Formula; Space group; System; measured; Functional; Result
tetragonal SrSnN2; P4/nmm; -; -; PBE; "a 4.017 Å; unit-cell edge length c 8.491 Å"
trigonal Cs2LiGaF6; P-3m1; -; volume 17.20 Å³/atom (diffraction); PBEsol; V/N 16.9 A^3/atom
monoclinic As2S3; P21/c; -; a = 4.263, b = 9.606, c = 12.184 Å (monoclinic alpha (orpiment), 300 K, P21/c setting, synchrotron powder XRD, on the paper's own axes), density 3.43 g/cm³ (orpiment, 298 K); PBE+D3(BJ); "a 4.029 Å; lattice parameter b 9.357 Å; unit-cell edge length c 12.22 Å; crystallographic density Dx 3.748 g/cm3; mean NN distance 2.295 Å; conventional unit cell angle β 108.8 deg"
Rb2S3; Cmc21; (100) surface, 3.7 Å film; -; HSE06@PBE; theoretical Eg (direct) 2.740 eV